When O4SiSn (Pc) (+3% equibiaxial strain in (001)) is calculated with PET-OMAD-S (machine-learned potential), the strain energy per atom is 2.701 meV per atom and the mean in-plane stress (negative in compression) is 0.876 GPa.
When AsIn2P (P3m1) (uniaxial ε_[0001] = -1.5%, ε_⊥ = 0) is calculated with GGA-PBEsol (remark: without LO-TO splitting), the highest optical phonon frequency at Γ is 308 cm⁻¹.
When fluorite-type AuIn2 is calculated with GGA-PBE, the near-Fermi-level density of states (DOS, window half-width ≈ 0.2 eV) is 0.350 states/eV per atom, the average electron speed at the Fermi level is 11.67 10⁵ m/s, the Drude ħω_p (rms average over x, y and z) is 7.074 eV and the ρ × λ (directional average) is 11.81 10⁻¹⁶ Ω m².
When Ca2F2O (Cmmm) (at 3 GPa) is calculated with DFT-LDA, the electron effective mass m* is 0.63 m0.
When a sheet of Sb2Te3 is calculated with PBEsol+D3(BJ), the calculated E_gap is 0.67 eV.
We ran SevenNet-0 (machine-learned potential) on BN6Sc5 (P3m1) and found that its atomic volume is 13.4 Å^3/atom.
We ran SevenNet-l3i5 (machine-learned potential) on a freestanding sheet of silicon ditelluride and found that its E_form is 0.03 eV/atom.
We ran SevenNet-l3i5 (machine-learned potential) on NbS5Ta (Pmn21) (remark: doubtful: it relaxed to a cell whose proportions differ from the given one's by over 8%) and found that its atomic volume is 33.4 Å^3/atom.
We ran RPBE on MoRuPt4Si6 (Pm) (+3.38% shear strain between [010] and [001]) and found that its calculated E_gap is 0.00 eV.
We ran GGA-PBE on Se8Ti5Tl (C2/m) and found that its atomic volume is 21.6 Å^3/atom. Experimentally, it has a volume of 21.22 Å³/atom (diffraction).
We ran PBE0 on Mg2O6VY (Cc) and found that its calculated E_gap is 4.32 eV. As measured, Mg2O6VY (double perovskite) has an optical gap of 2.9 eV.
We ran GFN1-xTB (tight binding) on CGeSi6 (Pm) (+2.4% uniaxial strain parallel to [010]) and found that its atomic volume is 19.4 Å^3/atom.
We ran GGA-PBE on 19H-silicon carbide (P3m1) (-1.2% equibiaxial strain in (0001)) and found that its atomic volume is 10.3 Å^3/atom. In the lab, unstrained SiC (P3m1) shows a volume of 10.34 Å³/atom (diffraction).
When a freestanding sheet of Hf3S5Se (under an in-plane biaxial strain of -0.75%) is calculated with GGA-PBEsol, the electron effective mass m* is 0.36 m0.
We ran r2SCAN+D3(BJ) on S3Se3Sn2Ti (P3m1) (-2.4% equibiaxial strain in (0001)) and found that its near-Fermi-level density of states (DOS, window half-width ≈ 0.2 eV) is 0.076 states/eV per atom, its strain energy per atom is 13.56 meV per atom and its mean in-plane stress (negative in compression) is -3.967 GPa.
When Al2Ga3InN6 (Cm) (+2% uniaxial strain parallel to [010]) is calculated with HSE06@PBE, the calculated E_gap is 3.01 eV.